{"compound": "Na₃Bi₂SbSe₆", "space_group": "C2/m", "method": "r2SCAN+rVV10", "formation enthalpy [eV atom⁻¹]": -0.82}
{"compound": "BiScO₃", "space_group": "C2/c", "method": "r2SCAN+rVV10", "V/N [Å^3/atom]": 13.6, "observed": "BiScO3 (C2): volume 13.73 Å³/atom (diffraction)"}
{"compound": "LiAu₃Hf₂O₆", "space_group": "C2/m", "method": "HSE", "computed band gap Eg [eV]": 2.76}
{"compound": "Sm₃Y₂Pt₂Pb", "space_group": "P4̄2m", "system": "H interstitial (Hᵢ)", "method": "r²SCAN", "remark": "4f moments left out", "H–host binding energy for a single guest atom [eV]": 1.17, "excess volume of the cell with one added H atom over the pristine cell [Å^3]": 0.3, "H-induced change in net cell magnetic moment (one atom added) [μ_B]": -0.31}
{"compound": "Pr₂SeS₂", "space_group": "Pnma", "method": "the study of doping limits (r2SCAN+rVV10, against HSE06's band edges)", "Fermi-level limit for hole doping, measured upward from the top of the valence band [eV]": -0.05, "n-type doping limit below the conduction band minimum [eV]": -1.69}
{"compound": "AcOI", "space_group": "P4/nmm", "method": "r2SCAN+rVV10", "formation enthalpy [eV atom⁻¹]": -3.11}
{"compound": "NaInGe₂", "space_group": "C222₁", "method": "HSE06 with spin-orbit coupling", "computed band gap Eg [eV]": 0.58}
{"compound": "BaSrBe₄N₄", "space_group": "P4/mmm", "method": "r2SCAN+rVV10", "magnetic moment per atom [Bohr magnetons per atom]": 0.00}
{"compound": "LiCuP2N4", "space_group": "I-4", "system": "(211) surface", "method": "r²SCAN", "remark": "may be polar", "surface energy [J/m^2]": 2.03}
{"compound": "scheelite LaNbO₄", "method": "an estimate of Ce³⁺'s light (PBEsol ΔSCF and a learned potential's force constants)", "estimated ΔE_Stokes(Ce³⁺) [eV]": 0.29, "estimated PL linewidth of each Ce(III) doublet component at T = 300 K [meV]": 247}
{"compound": "Hg₅Cd₅Te₂S₈", "space_group": "I4̄", "method": "r2SCAN+rVV10", "V/N [Å^3/atom]": 26.8}
{"compound": "Al₂₃VTe₁₂S₂₄", "space_group": "P1", "method": "r²SCAN", "remark": "the magnetic order is undecided", "largest local moment [μ_B]": 1.73, "magnetization [T]": 0.02, "magnetic energy difference ΔE = E_other − EFM (lowest-energy other order) [meV per magnetic atom]": 0.0}
{"compound": "AgMn12Se12At", "space_group": "R3", "method": "HSE", "computed band gap Eg [eV]": 2.77}
{"compound": "double perovskite Sr₂NdSbO₆", "method": "r²SCAN", "V/N [Å^3/atom]": 14.8}
{"compound": "RbTl₃Cl₂F₂(011̄8) surface", "space_group": "R3̄m", "method": "r2SCAN+rVV10", "surface energy [J/m^2]": 0.21}
{"compound": "CaGa₂O₄", "space_group": "P2₁/m", "method": "r²SCAN", "ionisation energy of a hydrogen-like donor [meV]": 40.27, "orbit radius of a donor electron in the hydrogenic model [Å]": 14.2, "static permittivity εs in the screened Coulomb potential of a point charge": 12.5}